r2SCAN predicts that Cd1 Cu2 S4 Ti1 in I4̄2m (-2.25% equibiaxial strain in (110)) has a min. optical phonon freq. at Γ (imag. as negative) of 57.31 cm-1. optB88-vdW gives Li1 Nb2 O5 in Cmmm (uniaxial strain ∥ [010]: +1.5%) a DOS near E_F (about ±0.2 eV) of 0.223 states/eV per atom, an E_strain of 2.417 meV atom⁻¹ and a tension-positive uniaxial stress of 3.667 GPa. PBEsol gives CsCl-type LiPb a bulk modulus K of 37 GPa. WC predicts that tetragonal lithium indium oxide (+3% equibiaxial strain in (001)) has an E_strain of 12.49 meV atom⁻¹ and an average in-plane stress (σ_xx + σ_yy)/2 (tensile > 0) of 5.857 GPa. Stillinger-Weber (force field) gives 4H-ZnSe in P63mc (+3.6% biaxial strain in the (0001) plane, other dimensions held) an E_strain of 28.36 meV atom⁻¹ and an average in-plane stress (σ_xx + σ_yy)/2 (tensile > 0) of 5.423 GPa. r²SCAN+D3(BJ) gives Cd2HgZnSe4 in Cm (-2% biaxial strain in the (001) plane) a theoretical min. direct gap of 0.488 eV. r2SCAN gives Al2 Lu1 O6 Y1 in I4̄2m (remark: doubtful) a hole effective mass (harmonic mean over directions) of 1.248 mₑ. PBEsol predicts that Fe1 Mn1 Ni1 Pt1 in Pmm2 (-0.5% equibiaxial strain in (001)) has a DOS near E_F (about ±0.4 eV) of 0.987 states/eV per atom and a max. atomic spin moment m_s of 3.412 μB. Measurements on SnS2 (P-3m1) find a = 3.645 Å (CdI2 type (C6)) and a density of 4.5 g/cm³ (hexagonal). PBE+D3(BJ) gives 2H-tin(IV) sulfide a unit-cell edge length a of 3.667 Å, a unit cell dimension c of 5.800 Å, a density ρ of 4.494 g/cm³, an average nearest-neighbor distance ⟨d_NN⟩ of 2.582 Å, a shortest S–X distance (X in the first shell) of 2.582 Å and a maximum first-shell bond length around sulfur of 2.582 Å. In experiments on unstrained CaTe (Fm-3m), the volume is 31.93 Å³/atom (diffraction). PBEsol gives B1 calcium telluride (uniaxial strain ∥ [001]: -2%) a cell volume per atom of 30.8 A^3/atom. EAM (force field) gives Al1 Co2 Pt1 in Pmmm (+0.8% equibiaxial strain in (100)) a cell volume per atom of 13.3 A^3/atom. PBEsol predicts that Fe1 Mg3 S8 in R3̄ (-4.5% biaxial strain in (112̄0), no Poisson relaxation) (remark: doubtful: the gap is so narrow that the bands may be inverted) has a hole effective mass (harmonic mean over directions) of 1.244 mₑ. PBE predicts that Hg3 Zr1 in Pm3̄m (remark: doubtful) has a mean carrier speed at the Fermi energy of 3.698 10⁵ m/s. PBEsol predicts that S1 Se5 Zn6 in P3m1 has a cell volume per atom of 21.8 A^3/atom. PET-OMat-S (machine-learned potential) predicts that Ru1 Ta1 W1 in P3m1 has a ΔE_f of 0.17 eV per atom. PBEsol gives VPtTe4 in P2/m a DOS near E_F (about ±0.2 eV) of 0.597 states/eV per atom, a near-E_F spin polarization of 47.66 % and a max. atomic spin moment m_s of 1.500 μB. r2SCAN predicts that Cl1 Ta2 in C2/m has a DOS near E_F (about ±0.2 eV) of 0.648 states/eV per atom and a mean carrier speed at the Fermi energy of 4.169 10⁵ m/s. r2SCAN gives FeHfO3 in R-3 (remark: doubtful: it includes the strain energy of another functional's geometry) a ΔE_f of -2.68 eV per atom. LDA gives C1 Si1 Ta1 V1 in R3m (uniaxial strain ∥ [0001]: +2%) a cell volume per atom of 12.5 A^3/atom. PET-OMat-S+D3(BJ) (machine-learned potential) gives Ga2TeSe in R3m a cell volume per atom of 27.0 A^3/atom. MACE-MPA-0 (machine-learned potential) predicts that WMoIr3Al7 in P312 has a G_Hill of 68.61 GPa, a Hill Young's modulus E_H of 181.8 GPa, a stiffness matrix element C11 of 266.1 GPa, a stiffness matrix element C12 of 149.7 GPa, a stiffness matrix element C13 of 113.3 GPa and a stiffness matrix element C33 of 274.9 GPa. Measurements on Cu2SnS3 (Cc) find a volume of 20.11 Å³/atom (diffraction). SevenNet-l3i5 (machine-learned potential) predicts that Cu2SnS3 in Cc has a cell volume per atom of 20.5 A^3/atom. SevenNet-l3i5 (machine-learned potential) predicts that sodium bismuth sulfide in P4/mmm (under an applied pressure of 1 GPa) has a cell volume per atom of 22.9 A^3/atom. LDA predicts that Al1 Si3 Ti4 in Pm (-0.8% equibiaxial strain in (010)) has a DOS near E_F (about ±0.2 eV) of 0.528 states/eV per atom.